Calculated properties

According to PET-OMat-S+D3(BJ) (machine-learned potential), monoclinic Ti3GeO8 (Cm) (-1.5% biaxial strain in the (100) plane) has an atomic volume of 11.3 Å³/atom.
According to CHGNet 0.3.0 (machine-learned potential), orthorhombic LaSb2 (Cmcm) (+1% biaxial strain in the (001) plane, other dimensions held) (remark: doubtful: it relaxed to a cell whose proportions differ from the given one's by over 8%) has a strain energy per atom of 2.542 meV per atom and an avg. in-plane stress (+ = tension) of 1.275 GPa.
At the PBE+D3(BJ) level, monoclinic ordered HfSe0.75S1.25 (Cm) shows an atomic volume of 22.7 Å³/atom.
According to GGA-PBE, Ag5NI2 (R-3m) has an average DOS within approximately ±0.2 eV of the Fermi level of 0.186 states/eV per atom.
According to PBE+D3(BJ), CaCdSi2O6 (C2/c) has a hole effective mass (harmonic mean over directions) of 2.304 m_0.
According to r²SCAN, rhombohedral MnO (R-3m) (-0.5% biaxial strain in the (0001) plane) has a magnetic moment of 0.00 μB per atom.
According to MACE-MPA-0 (machine-learned potential), monoclinic BiSbSTe2 (Pm) has a formation energy from the elements of -0.22 eV atom⁻¹.
At the r²SCAN level, tetragonal ThAl4C4 (I4/m) shows a formation energy from the elements of -0.39 eV atom⁻¹.
According to vdW-DF, MgAg2 (Fd-3m) has a formation energy from the elements of -0.06 eV atom⁻¹.
At the MACE-MPA-0+D3(BJ) (machine-learned potential) level, tetragonal Li2PdH4 (I4/mmm) shows a modulus of rigidity (Hill average) of 15.62 GPa, a Young's modulus (Voigt–Reuss–Hill average) of 40.66 GPa, an elastic stiffness c11 of 102.2 GPa, an elastic stiffness c12 of -7.47 GPa, an elastic stiffness c13 of 9.08 GPa and an elastic stiffness c33 of 82.06 GPa.
According to GGA-PBE, rhombohedral AlP (R-3m) (on the lattice of GaP) (remark: doubtful) has an ε_s of 12.5. As measured, unstrained AlP (zincblende, F-43m) has a static permittivity of 9.8.
At the LDA (VWN) level, trigonal CoAg2Al (P3m1) (at 15 GPa) shows an average DOS within approximately ±0.2 eV of the Fermi level of 0.612 states/eV per atom, a mean Fermi velocity ⟨v_F⟩ of 4.288 10⁵ m/s, a spin polarization near the Fermi level of -8.30 % and a maximum atom-resolved spin moment of 0.522 μB.
At the DFT-LDA level, PbTiO4 (Cmmm) shows an atomic volume of 11.9 Å³/atom.
At the rev-vdW-DF2 level, Pb2CGe (P-6m2) (remark: doubtful) shows a mean Fermi velocity ⟨v_F⟩ of 4.711 10⁵ m/s.
According to MACE-MPA-0 (machine-learned potential), tetragonal Cd2SnCuO4 (P4mm) (remark: doubtful: it relaxed to a cell whose proportions differ from the given one's by over 8%) has an atomic volume of 13.9 Å³/atom.
According to SevenNet-0 (machine-learned potential), orthorhombic BaSnTi2O6 (Amm2) has an atomic volume of 13.6 Å³/atom.
At the Stillinger-Weber (force field) level, rhombohedral ordered Hg0.5Zn0.5S0.5Se0.5 (R3m) (+2% uniaxial strain along [0001]) shows a strain energy per atom of 2.636 meV per atom and a stress along the uniaxial loading direction (positive for tension) of 1.771 GPa.
According to HSE06@PBE, monoclinic ordered MgS0.25Se0.75 (Pm) (-2.4% uniaxial strain along [001]) has a calculated electronic band gap of 3.69 eV.
According to PET-OMat-S (machine-learned potential), ZnGeN2 (R-3m) has an elastic stiffness c44 of 23.33 GPa, a Poisson's ratio (Voigt–Reuss–Hill average) of 0.341, a longitudinal wave velocity of the polycrystalline aggregate of 6.377 km/s, an aggregate shear-wave velocity V_S of 3.131 km/s and a Debye temperature from elastic constants of 488.3 K.
At the r2SCAN+D3(BJ) level, trigonal GeSSe (P3m1) shows an electron effective mass m* of 0.35 m_0.
According to MS2, rhombohedral ordered K0.5Li0.5NbO3 (R32) has a hole effective mass (harmonic mean over directions) of 1.947 m_0.
According to GGA-PBEsol, a 2D sheet of Ta4SeP has an average DOS within approximately ±0.2 eV of the Fermi level of 0.400 states/eV per atom.
According to MACE-MPA-0 (machine-learned potential), L21 ZrCu2Al has an atomic volume of 15.2 Å³/atom.
According to PET-OMAD-S (machine-learned potential), alpha-Sn (-0.8% uniaxial strain along [001]) (remark: without LO-TO splitting) has a top zone-centre optical mode of 185 1/cm. As measured, Sn (alpha-Sn, diamond structure, Fd-3m) has a highest zone-centre phonon of 197 cm⁻¹ (film, Raman spectroscopy).